Simulation summary

## Na2MoO2Te2 (#15)
HISS results
minimum optical phonon frequency ω_min at the Γ point (imaginary modes negative): 29.44 cm⁻¹

## Mo2N (#166), pressure: 8 GPa
HISS results
minimum optical phonon frequency ω_min at the Γ point (imaginary modes negative): 130.8 cm⁻¹

## Mg2YRu2 (I4/mmm)
r²SCAN+rVV10 results
E_form: 0.08 eV atom⁻¹

## BaZn2MgSi2O8 (#147)
rigid-ion Morse (force field) results
K0: 114 GPa

## Cd2CuZnO4 (P-42m)
PBEsol results
Poisson's ratio νH in the Hill approximation: 0.396
longitudinal wave velocity of the polycrystalline aggregate: 3.785 km s⁻¹
transverse elastic wave velocity in the polycrystal: 1.569 km s⁻¹
Debye temperature derived from elastic moduli: 223.7 K

## Ti2S (#194)
PBEsol+DMFT results
largest long-lived d-shell local moment in the paramagnetic state: 0.127 μB
max. d-shell μ_inst: 1.616 μB
quasi-particle mass in units of the bare band mass: 1.196

## WNb5C6 (#187)
HSE06 results
calculated band gap: 0.00 eV

## BaLuCuSe3 (#63)
PBEsol0 results
minimum optical phonon frequency ω_min at the Γ point (imaginary modes negative): 47.92 cm⁻¹

## Fe7Al2 (#164), +3.6% (0001) biaxial strain
HSE12s results
magnetic moment per atom: 2.41 μB/atom

## Ti4ZnPd (Cmmm)
LAK results
remark: doubtful: the average over energy may be far from the value at the Fermi level itself, and can even change the other way
N(E) within ~0.2 eV of EF: 0.481 states/eV per atom

## BaPdZn2Ga (#44), pressure: 2 GPa
vdW-DF-cx results
N(E) within ~0.2 eV of EF: 0.485 states/eV per atom

## TaTe4 (#124), +1.6% axial strain in the [001] direction
LDA results
V/N: 28.0 Å^3/atom
observed: unstrained TaTe4 (P4cc): volume = 28.89 Å³/atom (diffraction)

## Sr2AuO2Br (#166), cell parameters taken from Sr2AuO2Cl
HSE06 results
calculated band gap: 3.65 eV

## Ti4Co7Ni (#10), pressure: 10 GPa
HSE06 results
calculated band gap: 0.00 eV

## Pt4Ag (#87)
r2SCAN results
minimum optical phonon frequency ω_min at the Γ point (imaginary modes negative): 95.07 cm⁻¹

## SrCaPdGa (Amm2)
PET-OMat-S (machine-learned potential) results
K0: 30 GPa

## Zr2VC2N (#164)
PET-OMAD-S (machine-learned potential) results
V/N: 11.0 Å^3/atom

## TaWMo2S8 (#156)
r²SCAN+D3(BJ) results
N(E) within ~0.4 eV of EF: 0.177 states/eV per atom

## VCu (#51)
HSE06 results
N(E) within ~0.2 eV of EF: 0.511 states/eV per atom
average Fermi velocity: 3.863 10⁵ m/s

## fergusonite LuNbO4 (#15)
PET-MAD-S 1.6 (machine-learned potential) results
lattice thermal conductivity at 300 K, averaged over x, y and z: 4.709 W m-1 K-1
isotopically pure lattice thermal conductivity κ_pure at 300 K, averaged over x, y and z: 4.711 W m-1 K-1

## ScGa2AlN4 (#166)
PET-MAD-S 1.6 (machine-learned potential) results
c44: 110.5 GPa
Poisson's ratio νH in the Hill approximation: 0.266
longitudinal wave velocity of the polycrystalline aggregate: 8.633 km s⁻¹
transverse elastic wave velocity in the polycrystal: 4.874 km s⁻¹
Debye temperature derived from elastic moduli: 760.2 K

## ordered Al0.5Ga0.5F3 (#148)
AFQMC results
cohesive energy per atom: 4.829 eV atom⁻¹

## Hf6CNO (#149), -1.5% axial strain in the [1-100] direction
PBEsol results
minimum optical phonon frequency ω_min at the Γ point (imaginary modes negative): 92.97 cm⁻¹

## Li4OBrI (#107)
HSE06 results
density ρ: 3.473 g/cc
average nearest-neighbor distance ⟨dNN⟩: 2.171 angstrom
a-axis lattice constant: 3.974 angstrom
lattice constant c: 15.17 angstrom
mean first-shell distance ⟨R⟩ for the Li site: 1.943 angstrom

## HfCuZn (Immm)
PBEsol results
remark: without LO-TO splitting
highest Γ-point phonon frequency: 233 cm⁻¹

## LaY2NC2 (P-3m1)
MACE-MPA-0 (machine-learned potential) results
remark: without LO-TO splitting
highest Γ-point phonon frequency: 410 cm⁻¹

## TiGeSi2O8 (#71), -0.8% (001) biaxial strain
r2SCAN results
E(ε) − E(0): 2.945 meV/atom
mean biaxial stress (tension positive): -6.804 GPa

## Sc2SbAsO6 (#160), -1.6% (10-10) biaxial strain
HSE06 results
minimum optical phonon frequency ω_min at the Γ point (imaginary modes negative): 71.84 cm⁻¹

## Ta2Ru2RhCo3 (#12)
PET-OMat-S (machine-learned potential) results
isotropic shear modulus μ (Hill approximation): 120.7 GPa
aggregate Young's modulus Y (VRH): 308.9 GPa
Poisson's ratio νH in the Hill approximation: 0.279
longitudinal wave velocity of the polycrystalline aggregate: 5.527 km s⁻¹
transverse elastic wave velocity in the polycrystal: 3.058 km s⁻¹
Debye temperature derived from elastic moduli: 425.3 K

## YRhC2 (Amm2), +2% uniaxial strain along [010]
r²SCAN+D3(BJ)-ATM+SOC results
N(E) within ~0.2 eV of EF: 0.185 states/eV per atom
average Fermi velocity: 3.700 10⁵ m/s
E(ε) − E(0): 3.526 meV/atom
axial stress under uniaxial loading (tensile positive): 4.283 GPa

## YAlSi (#187)
r²SCAN+D3(BJ)-ATM results
N(E) within ~0.2 eV of EF: 0.139 states/eV per atom
direction-averaged Drude plasma frequency: 2.092 eV
bulk resistivity × MFP, directional mean: 64.02 10⁻¹⁶ Ω m²
resistivity–mean free path product in the basal plane: 63.54 10⁻¹⁶ Ω m²

## BaIn2PbCl6 (R3)
HSE06 results
calculated band gap: 4.16 eV